Computed values

hybrid DFT (HSE06) predicts that SrGa2P2 (P6_3/mmc) (with the lattice vectors of SrAl2P2) has a calculated minimum direct band gap of 1.168 eV.

HSE12s predicts that Ge4SSeTe2 (R3m) (-1% equibiaxial strain in (0001)) has a calculated minimum direct band gap of 0.923 eV, a strain energy of 1.540 meV/atom and an average in-plane stress (σ_xx + σ_yy)/2 (tensile > 0) of -0.993 GPa.

hybrid DFT (HSE06) predicts that OsSbS (P2_1/c) (with the lattice vectors of FeSbS) has a calculated minimum direct band gap of 2.358 eV. When unstrained OsSbS (P21/c) is measured, the band gap is 1.2 eV (powder, 300 K, handbook value).

M11 predicts that silver indium telluride (AgInTe2) (I-42d) (-2.4% equibiaxial strain in (100)) has a calculated minimum direct band gap of 5.065 eV. Measurements on unstrained AgInTe2 (I-42d) find a smallest direct gap of 1.12 eV (300 K, absorption).

ωB97X gives AgBS2 (C2/c) (-1% biaxial strain in the (001) plane) a calculated minimum direct band gap of 7.684 eV.

DD-r2SCANH predicts that AgCd2GaS4 (I-42m) has a calculated minimum direct band gap of 2.543 eV. Experimentally, AgCd2GaS4 (Pmn21) has a band gap of 2.15 eV (300 K).

r2SCANh gives Al2NP (Pmn2_1) (-1% equibiaxial strain in (001)) a calculated minimum direct band gap of 1.227 eV.

TASK predicts that magnesium titanate (MgTiO3) (Cmcm) has a calculated minimum direct band gap of 3.079 eV. Experimentally, MgTiO3 (R-3) has a band gap of 3.7 eV (298 K).

BLYP predicts that lithium oxide (Li2O) (Fm-3m) has a calculated minimum direct band gap of 5.469 eV.

r2SCAN+D3(BJ) predicts that RbBa2TaO5 (Immm) (+1.6% equibiaxial strain in (010)) has a calculated minimum direct band gap of 3.657 eV.

DFT (r2SCAN) gives Cu2ZnY2Se5 (Cm) a calculated minimum direct band gap of 1.462 eV.

B3LYP predicts that Y4Al3GaO12 (P-1) has a calculated minimum direct band gap of 7.456 eV.

HSEsol predicts that Ga3AlAsSb2P (Pm) has a calculated minimum direct band gap of 1.074 eV.

HSE06+D3(BJ) predicts that boron monoselenide (BSe) (R-3m) (at a pressure of 0.5 GPa) has a calculated minimum direct band gap of 3.897 eV.

hybrid DFT (HSE06) gives B6C (R-3m) (remark: doubtful) a calculated minimum direct band gap of 0.287 eV.

hybrid DFT (HSE06) gives Ge2BiGaSe5 (Cm) (with the lattice vectors of Ge2BiSbSe5) a calculated minimum direct band gap of 1.400 eV.

hybrid DFT (HSE06) predicts that KCl2 (C2/m) has a calculated minimum direct band gap of 4.242 eV.

HSE06+D3(BJ) gives ThSe2Cl2 (C2/m) a calculated minimum direct band gap of 1.921 eV, an arithmetic mean of the Voigt and Reuss shear moduli of 12.13 GPa, an isotropic Young's modulus in the Voigt–Reuss–Hill (VRH) scheme of 31.26 GPa and a Voigt-Reuss-Hill Poisson ratio ν_VRH of 0.289.

DSH predicts that Pb4AsI5 (C2/m) has a calculated minimum direct band gap of 1.406 eV.

DFT (r2SCAN) predicts that Rb3SbSe4 (I-43m) has a calculated minimum direct band gap of 1.971 eV.

hybrid DFT (HSE06) gives hafnium disulfide (HfS2) (C2/m) a calculated minimum direct band gap of 1.989 eV.

rSCAN predicts that InAlPAs (Pmm2) (+1% equibiaxial strain in (001)) has a calculated minimum direct band gap of 1.524 eV.

r2SCAN+D3(BJ) gives GeSiC2 (P-6m2) a calculated minimum direct band gap of 1.916 eV.

r2SCAN+D3(BJ) gives HfZrPtSe6 (P3m1) (+1.12% shear, axes [11-20] and [1-100]) a calculated minimum direct band gap of 1.008 eV.